Simulation summary

rock-salt LiCl in Fm-3m was studied in PBE+D3, where its computed smallest direct gap equals 6.428 eV. When it is measured, the band gap is 9.5 eV (approximate, exciton absorption not clearly separated, optical absorption).

Within HSE, wurtzite MgTe in P63mc (at 1.5 GPa) is found to have a computed smallest direct gap of 3.327 eV. Experiment gives MgTe (β, wurtzite, P63mc) at ambient pressure a band gap of 3.49 eV (direct).

GeSiO4 in C2 (+2.4% biaxial strain in the (001) plane, other dimensions held) was studied in GGA-PBEsol, where its computed smallest direct gap equals 4.283 eV.

magnesium cadmium mercury oxide (Mg3CdHg4O8) in No. 6 was studied in GGA-PBEsol, where its computed smallest direct gap equals 0.198 eV.

KRbGe2O3 in No. 166 (keeping the KRbSn2O3 lattice) was studied in HSE06@PBE, where its computed smallest direct gap equals 1.964 eV.

alpha-Hg3S2Cl2 was studied in GGA-PBE, where its computed smallest direct gap equals 1.946 eV. In experiments on it, the optical gap is 3.2 eV.

Within HSE, aluminum indium oxide (AlInO3) in No. 167 is found to have a computed smallest direct gap of 3.774 eV.

Within r2SCAN0, LaSO in Cmce (+1.5% uniaxial strain along [100]) is found to have a computed smallest direct gap of 3.991 eV.

Cd4Hg2S3Se3 in P3m1 was studied in HSE, where its computed smallest direct gap equals 0.828 eV.

Within GFN1-xTB (tight binding), a freestanding sheet of tungsten molybdenum sulfide (WMoS4) is found to have a computed smallest direct gap of 1.756 eV.

Within SCAN, lutetium vanadium oxide (LuVO4) in No. 4 (keeping the LuNbO4 lattice) is found to have a computed smallest direct gap of 2.261 eV. When unstrained LuVO4 (I41/amd) is measured, the band gap is 3.8 eV (single crystal).

MgHgHF3 in No. 63 was studied in optB88-vdW, where its computed smallest direct gap equals 3.533 eV.

Within r²SCAN, Na2S in P63/mmc is found to have a computed smallest direct gap of 2.375 eV.

MgO in Pm-3n (-3% biaxial strain in the (001) plane, other dimensions held) was studied in GGA-PBEsol, where its computed smallest direct gap equals 2.776 eV. In the lab, unstrained MgO (rock-salt, Fm-3m) shows a band gap of 7.8 eV (approximate).

SnGe2N4 in No. 160 was studied in HSE06@PBE, where its computed smallest direct gap equals 2.156 eV.

Within LDA, zirconium tin sulfide (ZrSn3S8) in No. 6 (remark: doubtful: the gap is so narrow that the bands may be crossed or inverted) is found to have a computed smallest direct gap of 0.515 eV.

scandium indium nitride (Sc5In2N7) in No. 12 (-2.25% (001) biaxial strain) was studied in PW91, where its computed smallest direct gap equals 0.821 eV.

wurtzite ZnTe in No. 186 (+1.5% (0001) biaxial strain) was studied in r²SCAN, where its computed smallest direct gap equals 1.813 eV. Measurements on ZnTe (P63mc) find a band gap of 2.3 eV (nanostructure, micro-photoluminescence of single nanowires at room temperature).

indium gallium aluminum oxide (In2GaAlO6) in No. 146 was studied in HSE06@PBE, where its computed smallest direct gap equals 3.491 eV.

Within revPBE, niobium oxide (Nb2O5) in No. 65 is found to have a computed smallest direct gap of 2.050 eV. Experimentally, Nb2O5 (orthorhombic T-phase, Pbam) has a band gap of 3.42 eV (powder, UV-vis spectroscopy).

yttrium indium nitride (YIn2N3) in No. 71 (+1.6% (001) biaxial strain) was studied in WC, where its computed smallest direct gap equals 0.375 eV.

HfZr2O6 in P-3m1 (at 8 GPa) was studied in HSE06@PBE, where its computed smallest direct gap equals 5.648 eV.

ZnS in F-43m (on the lattice of ZnSe) was studied in HSE06@PBE, where its computed smallest direct gap equals 2.631 eV. As measured, unstrained ZnS (sphalerite, F-43m) has a band gap of 3.6 eV.

Within GGA-PBE, cesium bismuth chloride (Cs3BiCl6) in No. 225 is found to have a computed smallest direct gap of 3.950 eV.

Within LAK, SnGe3O4 in Pm is found to have a computed smallest direct gap of 2.089 eV.

scandium copper gallium oxide (ScCu2GaO4) in No. 164 was studied in GW (G₀W₀@PBE), where its computed smallest direct gap equals 2.536 eV.

Within GW (G₀W₀@PBE), KAg2PS4 in I-42m (+3% biaxial strain in the (100) plane) is found to have a computed smallest direct gap of 3.002 eV.

Y2MgSe4 in P3m1 (at 1.5 GPa) was studied in HSE, where its computed smallest direct gap equals 1.430 eV.

Within GGA-PBEsol, WSTe in No. 187 (remark: doubtful: the gap is so narrow that the bands may be crossed or inverted) is found to have a computed smallest direct gap of 0.178 eV.

cesium sodium selenide (Cs5NaSe3) in No. 189 was studied in HSE, where its computed smallest direct gap equals 1.947 eV.

lead mercury sulfide (PbHgS2) in No. 160 (keeping the PbCdS2 lattice) was studied in HSE06@PBE, where its computed smallest direct gap equals 1.828 eV.

RbCsPtI6 in F-43m was studied in HSE06@PBE, where its computed smallest direct gap equals 1.088 eV.